Simulation summary

In2GaAl3Sb3As3 (Cm) by r²SCAN (remark: doubtful: the gap is so narrow that the bands may be inverted) → CBM effective mass 0.07 mₑ
MgSnO3 (R32), uniaxial [11-20] strain of +1.2% by rigid-ion Morse (force field) → E_strain 0.988 meV/atom, tension-positive uniaxial stress 2.345 GPa
Ag3In (P-3m1) by PET-MAD-S 1.6 (machine-learned potential) → cell volume per atom 18.9 Å^3/atom; vs observed: Ag3In (Pm-3m): volume 17.79 Å³/atom (diffraction)
WNbVSi6 (P2), -2.4% uniaxial strain along [001] by PBE → cell volume per atom 13.5 Å^3/atom
Li3Ag3Sn2 (Pmm2) by PBE → lowest optical phonon frequency at Γ (imaginary shown as negative) 70.52 1/cm
PdAu7 (Cmmm), uniaxial [100] strain of -2% by PET-OMAD-S (machine-learned potential) → E_strain 1.853 meV/atom, tension-positive uniaxial stress -1.949 GPa
ilmenite-type MgGeO3, +1.5% axial strain along [11-20] at fixed cross-section by rigid-ion Morse (force field) → E_strain 2.576 meV/atom, tension-positive uniaxial stress 5.431 GPa
TiSSe (R3m) by LAK (remark: doubtful: it includes the strain energy of another functional's geometry) → E_f -1.16 eV/atom